Computed values

1. indium vanadate in #88: r²SCAN volume per atom 11 Å³/atom [experiment: InVO4 (Cmcm): volume = 13.53 Å³/atom (diffraction)]
2. Li₂HF in #26: r2SCAN, for one domain at 0 K magnitude of d_33 along [001] 45.3 pC/N